First-principles data

Formula  Space group  Functional  Result  observed
(10-10)-oriented hexagonal CaGa2P2 surface  No. 194  r2SCAN+rVV10  surface energy 0.98 J m⁻²  -
monoclinic Mg4SiS6  No. 9  r2SCAN+rVV10  density 2.27 g cm⁻³; E_hull (compound itself excluded from the hull) 56 meV per atom; E_coh 4.18 eV/atom  -
(02-21)-oriented rhombohedral Fe3Ge2 surface  No. 166  r²SCAN  surface energy 1.49 J m⁻²  -
orthorhombic NiIn3  No. 62  r2SCAN+rVV10  net magnetization 0.00 μ_B/atom  -
monoclinic Li3GdI3Br3  No. 8  r2SCAN+U, at the ground state's structure  estimated E_C − E_5d(Ce³⁺) 0.55 eV  -
Y3InO6  Ia-3  HSE06  calculated minimum vertical gap between the valence and conduction bands 4.06 eV; calculated band gap with SOC 3.99 eV  Y1.5In0.5O3 (alloy, Ia-3): band gap 4.7 eV (film, UV-vis transmission)
cubic Fe9Co7  No. 221  PBEsol  net magnetization 2.25 μ_B/atom  -
tetragonal Cu2GaAlTe4  No. 82  the study of doping limits (r2SCAN, against HSE06's band edges)  n-type Fermi-level limit below E_C 0.76 eV; E_F − E_V at the p-type doping limit -0.32 eV; lesser of the p-type doping limit above E_V and the n-type doping limit below E_C -0.32 eV  -